DFT results

Crystal  Symmetry  Functional  Result  experiment
orthorhombic Au10 Ba1 In1  Pmmm, orthorhombic  r2SCAN  average QTAIM charge of Ba 1.43 e; average QTAIM charge of Au -0.22 e; average QTAIM charge of In 0.74 e  -
Fe3NiRh2  Cmmm  r2SCAN  average QTAIM charge of Fe 0.57 e; average QTAIM charge of Ni -0.31 e; average QTAIM charge of Rh -0.70 e  -
tetragonal ordered Na0.25Li0.75NH2  I-4, tetragonal  r2SCAN  11 component of the elastic stiffness tensor in Voigt notation 43.0 GPa; 12 component of the elastic stiffness tensor in Voigt notation 13.6 GPa; 13 component of the elastic stiffness tensor in Voigt notation 12.6 GPa; 33 component of the elastic stiffness tensor in Voigt notation 40.5 GPa; 44 component of the elastic stiffness tensor in Voigt notation 4.6 GPa; 66 component of the elastic stiffness tensor in Voigt notation 20.9 GPa  -
tetragonal Ba2 Cu1 O6 Os1  I4/mmm, tetragonal  r2SCAN+U  nearest-neighbour bond length d(Os–O) 1.90 Å; nearest-neighbour bond length d(Cu–O) 2.00 Å; nearest-neighbour bond length d(Ba–O) 2.80 Å  -
monoclinic As1 Nb1 O4  P21, monoclinic  r2SCAN  volume 16.6 Å3/atom  -
YScAl2  P4/mmm  r2SCAN  nearest-neighbour bond length d(Sc–Al) 2.93 Å; nearest-neighbour bond length d(Y–Al) 3.12 Å  -
orthorhombic F5 La3 O2  Pnma, orthorhombic  r2SCAN  formation energy -4.28 eV/atom  -
rhombohedral Ag2 Cl6 Pt1  R-3, rhombohedral  r2SCAN+rVV10  theoretical bandgap energy 1.69 eV  -
Ba2FeWO6  R-3m  r2SCAN+U  volume 14.0 Å3/atom  Ba2FeWO6 (I4/mmm): volume 13.38 Å³/atom (diffraction)
monoclinic C4 Ir1 Sc3  C2/m, monoclinic  r2SCAN  R(450 nm) 41 %; R(550 nm) 42 %; R(633 nm) 40 %; R(650 nm) 40 %  -
pyrochlore Dy2Ti2O7  -  r2SCAN  Pugh ratio (K/G) 1.85; compressional wave velocity 7.21 km s⁻¹; transverse sound velocity 4.04 km s⁻¹; Debye velocity 4.50 km s⁻¹; Debye temperature θ_D 591 K; lower limit of lattice thermal conductivity 1.7 W m⁻¹ K⁻¹  -
orthorhombic Li1 S4 Sc1 Te1  Imma, orthorhombic  r2SCAN shifted to the HSE06 gap  zero-frequency electronic refractive index 3.04; optical dielectric constant 9.23; 589 nm refractive index 4.04; long-wavelength birefringence 0.169; Δn(589 nm) 0.508; optical absorption edge at 1 μm⁻¹ (direct transitions only) 2.07 eV  -
double perovskite Ba2LuIrO6  -  r2SCAN  R(450 nm) 22 %; R(550 nm) 21 %; R(633 nm) 18 %; R(650 nm) 17 %  -
CuAuZn2  I-4m2  r2SCAN  DOS(E_F) (with SOC) 0.21 per eV per atom  -
tetragonal B2 Re1 Ti2  P4/mbm, tetragonal  r2SCAN  average QTAIM charge of Ti 1.50 e; average QTAIM charge of Re -0.68 e; average QTAIM charge of B -1.17 e  -
tetragonal Ag2 Si2 Tb1  I4/mmm, tetragonal  r2SCAN  number of electrons in occupied 5d states per Tb atom 2.3; occupied Tb 5d band center relative to the Fermi level -2.84 eV; number of electrons in occupied 4d states per Ag atom 9.7; occupied Ag 4d band center relative to the Fermi level -5.86 eV; number of electrons in occupied 3p states per Si atom 3.2; occupied Si 3p band center relative to the Fermi level -3.68 eV  -
orthorhombic Li1 O8 Pa2 U1  F222, orthorhombic  r2SCAN  absolute value of the spin moment μ_S at the U site (SOC included) 0.77 μB; total spin mag. moment incl. SO coupling 0.90 μB per formula unit  -
tetragonal Br2 Cl1 Rb1 Tl1  I4/mcm, tetragonal  r2SCAN+rVV10  theoretical bandgap energy 0.00 eV  -
orthorhombic Ca1 Mn2 O4  Fddd, orthorhombic  r2SCAN+U  magnitude of the Mn quadrupole coupling constant 36.6 MHz; position of the highest-frequency peak in the manganese NQR spectrum 9.79 MHz; O-site V_zz -4.51 ×10²¹ V/m²; asymmetry parameter η of the O EFG tensor 0.46; magnitude of the O quadrupole coupling constant 2.79 MHz; position of the highest-frequency peak in the oxygen NQR spectrum 0.806 MHz  -
monoclinic Li3 Ni4 O8 Sb1  C2/m, monoclinic  r2SCAN+U  nearest-neighbour bond length d(Sb–O) 1.98 Å; nearest-neighbour bond length d(Li–O) 2.06 Å; nearest-neighbour bond length d(Ni–O) 2.06 Å  -
hexagonal C2 Mo1 Sc1  P63/mmc, hexagonal  r2SCAN  volume 11.1 Å3/atom  -
barytocalcite Ba0.5Ca0.5CO3  -  r2SCAN  number of electrons in occupied 5p states per Ba atom 6.0; DOS-weighted average of E − E_VBM over occupied Ba 5p states -10.73 eV; number of electrons in occupied 2p states per C atom 1.4; DOS-weighted average of E − E_VBM over occupied C 2p states -5.97 eV; number of electrons in occupied 2p states per O atom 4.9; DOS-weighted average of E − E_VBM over occupied O 2p states -3.16 eV  -
monoclinic Ge6 Mg7 Y4  C2/m, monoclinic  r2SCAN  J_s 0.023 T; degree of spin polarisation at the Fermi energy 15 %  -
melilite-type Sr2MnSi2O7  -  r2SCAN+U  number of electrons in occupied 3d states per Mn atom 5.2; DOS-weighted average of E − E_VBM over occupied Mn 3d states -1.85 eV; number of electrons in occupied 3p states per Si atom 0.9; DOS-weighted average of E − E_VBM over occupied Si 3p states -4.99 eV; number of electrons in occupied 2p states per O atom 5.2; DOS-weighted average of E − E_VBM over occupied O 2p states -3.51 eV  -